Simulation summary

HISS run on molybdenum cobalt silicide MoCo3Si5 (No. 156), (11-20)-oriented surface, 5.7 Å thick film finished: density of states within about 0.2 eV of the Fermi level = 0.344 states/eV per atom
r²SCAN+SOC run on SnGe5 (P-3m1) (remark: doubtful) finished: density of states within about 0.4 eV of the Fermi level = 0.106 states/eV per atom
GGA-PBEsol run on Pd4Cu3Ga2 intermetallic (No. 164), (10-10)-oriented surface, 7.2 Å thick film finished: work function = 4.66 eV
HSE run on PbSn2SSe2 (No. 139), (110)-oriented surface, 14.8 Å thick film finished: ionization potential = 3.99 eV
BEEF-vdW run on LaYBC2 (I4mm), (100) surface, 9.4 Å film finished: density of states within about 0.2 eV of the Fermi level = 0.557 states/eV per atom
GGA-PBEsol run on CsRbLiSb (P21/m) (remark: doubtful: two programs disagree under PBEsol) finished: hole mass (harmonic mean over directions) = 1.623 m_e
GGA-PBEsol run on Fe5Ge (P-3m1), neutral Ge vacancy, 36-atom cell, Fe-rich finished: defect formation energy = 2.34 eV
RS-DDH run on Cs3KTe2Cl8I4 (No. 115) finished: onset of strong absorption (10 per μm) = 3.731 eV, reflectance at 589 nm = 12.52 %, refractive index at 589 nm = 2.095, extinction coefficient at 589 nm = 0.000, refractive index at 193 nm = 1.612, extinction coefficient at 193 nm = 1.053
HSE run on gallium aluminum arsenide GaAl5As6 (No. 115), Si_{Ga} center, 1-in-4 replacement finished: theoretical widest gap near the Fermi level = 1.823 eV, theoretical gap between filled and empty levels = 0.000 eV
GGA-PBEsol run on Hg2Zn3Se3Te2 (R3m) finished: elastic constant C44 = 17.23 GPa, Poisson's ratio (Hill average) = 0.337, longitudinal speed of sound in a polycrystal = 3.393 km/s, transverse speed of sound in a polycrystal = 1.683 km/s, elastic Debye temperature = 187.3 K
HLE17 run on Ni2SiO4 (Fd-3m) finished: largest spin moment on one atom = 1.596 μB [experimental value: Ni2SiO4 (Pnma): ordered moment = 2.08 μB (for Ni, the larger of two sites' moments, at 2 K, by neutron diffraction, on a powder)]
HSE12 run on potassium gold carbide KAuC2 (No. 123), (110)-oriented surface, 14.9 Å thick film finished: theoretical band gap = 3.10 eV